| Formula | Symmetry | System | Method | Remark | Result | experiment |
|---|---|---|---|---|---|---|
| ordered In0.5Ga0.5P0.5Sb0.5 | R3m, rhombohedral | - | GGA-PBE | - | density of states N(E) averaged over approximately E_F ± 0.2 eV 0.153 states/eV per atom; Fermi velocity averaged over the Fermi surface 3.620 10⁵ m/s | - |
| ThGa | Pnma | +1.5% uniaxial strain along [001] | GGA-PBEsol | - | volume per atom 25 Å3/atom | unstrained ThGa (Pnma): volume 25.58 Å³/atom (diffraction) |
| boron monoarsenide | - | two-dimensional (2D) nanosheet | r2SCAN meta-GGA | without LO-TO splitting | top zone-centre optical mode 836 1/cm | - |
| ScGa3O6 | Cm | +3% biaxial strain in the (001) plane | r2SCAN meta-GGA | - | unit cell dimension a 11.50 Å; length of lattice vector b 3.147 Å; unit-cell edge length c 6.399 Å; crystallographic density D_x 5.257 g/cm3; average nearest-neighbor distance 1.912 Å; distance from oxygen to the closest atom in its first coordination shell 1.844 Å | - |